DFT results

We ran PBEsol on MnP-type PtSi (ε_[010] = +1%, uniaxial) and found that its a-axis lattice constant is 5.569 Å, its unit-cell edge length b is 3.644 Å, its c lattice constant is 5.890 Å, its calculated density is 12.40 g/cm^3, its average nearest-neighbor distance is 2.420 Å and its smallest first-neighbour distance of platinum is 2.420 Å. In the lab, PtSi (Pnma) shows a = 5.595, b = 3.603, c = 5.932 Å (diffraction, on the paper's own axes). In the lab, unstrained PtSi (orthorhombic, Pnma) shows a density of 12.4 g/cm³ (298 K).

We ran PBEsol on Pd5PtGe3 in Amm2 (+1.5% biaxial strain in the (001) plane) and found that its a-axis lattice constant is 3.537 Å, its unit-cell edge length b is 11.69 Å, its c lattice constant is 6.529 Å, its calculated density is 11.63 g/cm^3, its average nearest-neighbor distance is 2.508 Å and its smallest first-neighbour distance of germanium is 2.443 Å.